Within r2SCAN+D3(BJ)-ATM, ScIn2N3 (P-3m1) is found to have a volume of 12 Å³/atom.
Re at the Y position in yttrium hexaboride (YB₆) (Pm3̄m, cubic) (1/8 substitution) was studied in r2SCAN+SOC, where its substitution energy equals 6.5 eV.
As2 S1 Te2 (C2/m, monoclinic) was studied in rVV10, where its shear modulus (Hill average) equals 22.20 GPa, its Young's modulus (Hill average) equals 55.70 GPa and its Poisson's ratio (Hill average) equals 0.255.
Pt at the Ge position in α-PbO2-type germanium dioxide (1/16 substitution) was studied in DFT-HSE06, where its calculated widest gap near the Fermi level equals 3.579 eV and its calculated gap between filled and empty levels equals 3.579 eV. Experimentally, undoped GeO2 (rutile, P42/mnm) has a band gap of 4.68 eV (10 K, optical absorption).